tetragonal BaAs2Nb2O9 in I4/mmm by rev-vdW-DF2 -> enthalpy of formation -2.28 eV per atom
triclinic C4H8N2O2Se in P-1, under biaxial strain of -0.5% in the (010) plane by r²SCAN+D3(BJ)-ATM (remark: doubtful) -> electron band mass 4.04 mₑ
cubic NbFe4Co in F-43m by PET-OMat-S (machine-learned potential) -> atomic volume 12.3 Å³/atom
hexagonal InSe in P6_3/mmc, wurtzite-type initial configuration by HSE06+D3(BJ) -> calculated band gap 0.00 eV [lab value: InSe (phase not stated): band gap = 1.26 eV (direct)]
rhombohedral Ca2NiPdO6 in R3 by PBEsol (remark: doubtful) -> electron band mass 3.87 mₑ
Al4B3Sb3As4 in R3m by revPBE0 -> calculated lowest direct band-gap energy E_dir 0.489 eV
monoclinic H8Mn3P2O12 in P2_1/c by CHGNet 0.3.0 (machine-learned potential) (remark: not the ground state; without LO-TO splitting) -> highest-frequency Γ mode without LO–TO splitting 2956 cm⁻¹
monoclinic SnCl3F3Si in C2/m by r²SCAN+rVV10 -> electron band mass 0.90 mₑ
trigonal Ga5AlB2N8 in P3m1, at p = 3 GPa by PBEsol -> electron band mass 0.32 mₑ
tetragonal ZrWGe in P4/nmm by MS2 (remark: doubtful: it includes the strain energy of another functional's geometry) -> enthalpy of formation -0.50 eV per atom
MgSc2N in P63/mmc, +1.5% biaxial strain in the (0001) plane by r²SCAN -> atomic volume 18.3 Å³/atom
tetragonal InAlB2Sb4 in I-42m by HSE06 -> enthalpy of formation 0.27 eV per atom
SrMg2Hg2 in I4/mmm by BLYP -> calculated band gap 0.00 eV
ZnGaSiN3 in Cc by SCAN+rVV10 -> threshold energy for strong absorption (10 per micrometer) 4.853 eV, power reflection coefficient at 589 nm 15.26 %, real refractive index (589 nm) 2.282, extinction coefficient at 589 nm 0.000, real refractive index (193 nm) 2.742, extinction coefficient at 193 nm 0.982
Rh6Al5Ga3 in Pm by HSE06 -> calculated band gap 0.00 eV
orthorhombic InAl3PAs3 in Pmm2 by GLLB-SC -> calculated band gap 2.25 eV
TaRe2S4Se2 in P3m1 by rev-vdW-DF2 -> density of states N(E) averaged over approximately E_F ± 0.2 eV 0.785 states/eV per atom
rhombohedral Ca2Pd3As in R-3m by r²SCAN -> volumetric mass density 6.967 g cm⁻³, ⟨d_NN⟩ 2.790 Å, a 5.563 Å, c 12.65 Å, average nearest-neighbor distance at the 6-coordinate Pd site 2.738 Å
CrMnPt6 in P4/mmm, +1% biaxial strain in the (110) plane by r²SCAN-L -> density of states N(E) averaged over approximately E_F ± 0.2 eV 1.146 states/eV per atom, spin polarization ratio near the Fermi energy 41.44 %, largest local spin magnetic moment μ_spin 3.957 μB
orthorhombic TiMoNiRu5 in Pmm2 by PBEsol (remark: doubtful: two programs disagree under PBEsol) -> real refractive index (589 nm) 3.752, extinction coefficient at 589 nm 5.359, extinction coefficient at 193 nm 2.607
Ti3Co5Al4 in Pmm2, +4.5% biaxial strain in the (010) plane by PET-OMat-S (machine-learned potential) -> atomic volume 13.7 Å³/atom
cubic Be3CdS4 in P-43m by r²SCAN -> atomic volume 17.0 Å³/atom
tetragonal Na3GaTe4 in I-42m by PET-OMat-S (machine-learned potential) (remark: doubtful: it relaxed to a cell whose proportions differ from the given one's by over 8%) -> atomic volume 40.0 Å³/atom
tetragonal MgZn2O3 in I-4m2, (110) biaxial strain, ε_∥ = +2%, ε_⊥ = 0 by HSE06@PBE -> calculated lowest direct band-gap energy E_dir 3.084 eV [lab value: MgZn2O3 (alloy, P63mc): band gap = 3.99 eV (film, optical transmission)]